Simulation summary

| formula | symmetry | system | method | remark | result | expt. |
|---|---|---|---|---|---|---|
| ScAlN2 | R-3m | O substituting for N, 1 in 14 | MACE-MPA-0 (machine-learned potential) | - | substitution energy -2.85 eV | - |
| Ca3SnSe4 | Pmmm | neutral Ca-on-Sn antisite, 32-atom cell | r²SCAN | - | mean outward shift of the defect site's first shell of neighbours -0.032 Å; largest shift of a host atom 0.035 Å | - |
| indium aluminum arsenide In5AlAs6 | P3m1 | neutral Al self-interstitial (Al_i), 36-atom cell, chemical potentials of the pure elements | PBE | doubtful: it includes the strain energy of another functional's geometry | formation energy 2.51 eV | - |
| GaS (gallium(II) sulfide) | R-3m | two-dimensional crystal, number of layers: 1 | HSE06@PBE | - | ionization energy 6.77 eV | GaS (P63/mmc): ionisation energy = 6.5 eV (ultraviolet photoemission in ultrahigh vacuum) |
| CdAl2HfO6 | P-3m1 | - | MACE-MPA-0 (machine-learned potential) | - | lowest optical phonon at the zone centre (negative if imaginary) 76.62 cm⁻¹ | - |
| ordered In0.6Ga0.4P0.6Sb0.1As0.3 | Pm | - | PET-MAD-S 1.6 (machine-learned potential) | - | volume 25.2 Å³ per atom | - |
| Al3InN4 | Cm | (010) surface, 4.8 Å film | HSE06 | - | calculated smallest direct gap 2.216 eV | - |
| NiAs-type nickel bismuthide | P6_3/mmc | - | PBEsol | - | volume 18.9 Å³ per atom | - |
| niobium tungsten sulfide NbWS4 | Cm | two-dimensional crystal, number of layers: 1 | PBE+D3(BJ) | - | work function 5.88 eV | - |
| (001)-oriented beta-molybdenum monoboride surface | - | 7.7 Å thin film | PBEsol | - | density of states within about 0.2 eV of the Fermi level 0.683 states/eV per atom | - |
| ordered LiTa0.5Nb0.5O3 | R3 | neutral O self-interstitial (O_i), 40-atom cell, chemical potentials of the pure elements | PBEsol | - | formation energy 1.61 eV | - |
| Si4H | - | sheet, with Br for the outermost H | HSE06@PBE | - | ionization energy 5.74 eV | - |
| ordered Mg0.5Zn0.5H2SeO5 | P-1 | - | MACE-MPA-0 (machine-learned potential) | - | volume 11.3 Å³ per atom | - |
| AgAl intermetallic | P-6m2 | (11-20) facet, 8.9 Å thin film | PBE | - | work function 4.09 eV | - |
| orthorhombic strontium hafnate | Pnma | - | PBEsol | - | formation energy -3.51 eV per atom | formation enthalpy = -426.26 kcal/mol (298 K) |
| Ta3AlC2 MAX phase | - | substitutional B impurity at the C site (BC), substitution level 1/16 | MACE-MPA-0 (machine-learned potential) | - | substitution energy 0.24 eV | - |
| ordered W0.5Mo0.5Ge0.5Si1.5 | Amm2 | - | PBE | doubtful | density of states within about 0.2 eV of the Fermi level 0.115 states/eV per atom | - |
| cesium silver iodide CsAg2I3 | Cmcm | - | HSE06@PBE | - | calculated widest gap near the Fermi level 3.320 eV; calculated gap between filled and empty levels 3.320 eV | - |
| AlBN2 | R3m | (11-20) surface, 8.5 Å film | PBEsol | - | mean distance to the nearest neighbour 1.594 Å; distance between the film's outermost nuclei 7.421 Å; shortest distance between two atoms 1.459 Å | - |
| As2Se3 | - | neutral Se-on-As antisite (6-fold site) in a sheet, 30-atom cell | LDA | - | height between the outermost atoms 5.609 Å; mean outward shift of the defect site's first shell of neighbours 0.011 Å; largest shift of a host atom 0.076 Å | - |
| CdO (cadmium(II) oxide) | Fm-3m | (001) facet, 9.4 Å thin film | LDA | - | surface energy 0.85 J/m² | CdO (Fm-3m): mean surface energy = 0.5 J/m² (rough surface enthalpy from heat of dissolution of powder, heat of solution calorimetry) |
| platinum zinc silicide PtZnSi2 | P-3m1 | - | LDA | - | volume 16.0 Å³ per atom | - |
| Mo3S5Se | Cm | sheet, 2 layers | PET-OMat-S+D3(BJ) (machine-learned potential) | - | cleavage energy 0.52 J/m² | - |
| ruthenium nickel silicide RuNi2Si6 | Immm | - | PET-OMat-S (machine-learned potential) | - | bulk modulus 159 GPa | - |